Computed values

| Crystal | Symmetry | Method | Remark | Heat of formation [eV atom⁻¹] | expt. |
|---|---|---|---|---|---|
| M'-type O₄TaY | - | DFT (PBEsol) | - | -3.37 | formation enthalpy -2067 kJ/mol, or -3.571 eV/atom (M' monoclinic, powder, 298 K, oxide melt solution calorimetry with literature oxide enthalpies) |
| tetragonal C₂Cr₃Mn₃Zn₂ | P4mm, #99 | DFT (PBE) | - | 0.04 | - |
| In4ClBr3 | Cmmm | DFT (PBE) | - | -0.72 | - |
| tetragonal CPb₃ | P4̄m2, #115 | PET-MAD-S 1.6 (machine-learned potential) | - | 0.82 | - |
| rhombohedral ordered Sn₀.₅Si₀.₅P₀.₅As₀.₅ | R3m, #160 | r²SCAN+rVV10 | doubtful: it includes the strain energy of another functional's geometry | 0.12 | - |
| rhombohedral AlGaIn₅N₇ | R3m, #160 | BLYP | doubtful: it includes the strain energy of another functional's geometry | -0.21 | - |
| cubic La₂MnS₆V | Fm3̄m, #225 | DFT (PBEsol) | not the ground state | -1.32 | - |
| 2H-Te₂W | - | PET-MAD-S 1.6 (machine-learned potential) | doubtful: it includes the strain energy of another functional's geometry | -0.07 | Te2W (Pmn21): formation enthalpy -38 kJ/mol (single crystal, 298.15 K, fluorine combustion calorimetry) |
| rock-salt YTe | Fm-3m | DFT (r2SCAN) | - | -1.53 | - |
| cubic Ru₂Ta | Fd3̄m, #227 | DFT (PBE) | - | -0.06 | - |
| monoclinic GaN₄Sc₂Y | C2/m, #12 | vdW-DF-cx | doubtful: it includes the strain energy of another functional's geometry | -1.75 | - |
| orthorhombic LaLiO₆Sn₂ | Pmm2, #25 | DFT-LDA | - | -2.47 | - |
| hexagonal ordered Cd₀.₅Mg₀.₅Te | P6̄m2, #187 | PET-OMAD-S (machine-learned potential) | doubtful: it includes the strain energy of another functional's geometry | -0.37 | - |
| monoclinic O₄WZn | C2/c, #15 | DFT-LDA | doubtful: it includes the strain energy of another functional's geometry | -2.15 | O4WZn (P2/c): formation enthalpy -1231 kJ/mol (298 K, Kubaschewski's thermochemical tables) |
| orthorhombic As₂Sc₂Se₂Zr | Pmmm, #47 | DFT (PBE) | doubtful: it includes the strain energy of another functional's geometry | -1.22 | - |
| monoclinic ordered Si₁.₅Ge₀.₅C | Cm, #8 | DFT (r2SCAN) | - | 0.16 | - |
| monoclinic ordered PbGe₀.₂₅Sn₀.₇₅ | P2, #3 | MS2 | doubtful: it includes the strain energy of another functional's geometry | 0.21 | - |
| MoSn2S3Se3 | P3m1 | rev-vdW-DF2 | - | -0.40 | - |
| CaC2-type BaO₂ | - | SCAN | - | -2.18 | formation enthalpy -634.3 kJ/mol (single crystal, 298 K) |
| orthorhombic CoMnRu₂ | Imm2, #44 | PET-OMat-S (machine-learned potential) | - | 0.18 | - |
| trigonal CoINiP | P3m1, #156 | revPBE | doubtful: it relaxed to a cell whose proportions differ from the given one's by over 8% | 0.15 | - |
| cubic CoFe₆Ge₆Hf₄ | Im3̄m, #229 | DFT (PBE) | - | -0.47 | - |
| Hg5Sn | R32 | optB88-vdW | doubtful: it includes the strain energy of another functional's geometry | -0.09 | - |
| orthorhombic HfNbPb₂S₆ | Pmm2, #25 | DFT-LDA | doubtful: it includes the strain energy of another functional's geometry | -0.95 | - |
| trigonal CoIrP₂Pr | P3₂21, #154 | DFT (PBE) | - | -0.96 | - |
| Ga3B2Sb5 | R3m | PET-OMAD-S (machine-learned potential) | - | 0.21 | - |
| orthorhombic Cr₃Er₂Pd₂ | Cmcm, #63 | DFT (PBE) | - | 0.01 | - |
| monoclinic F₃In₂La₂N₃ | Pm, #6 | BLYP | doubtful: it includes the strain energy of another functional's geometry | -1.67 | - |
| rhombohedral LaO₁₂Pb₃Ta₃ | R3m, #160 | DFT (PBEsol) | - | -2.50 | - |
| Sr2Ca2Co3F14 | P-62m | PBE+U | - | -3.38 | - |
| tetragonal O₆PbSnSrZr | P4/mmm, #123 | DFT (PBE) | - | -2.41 | - |
| orthorhombic B₃CoNi₂ | Cmcm, #63 | DFT (r2SCAN) | - | -0.26 | - |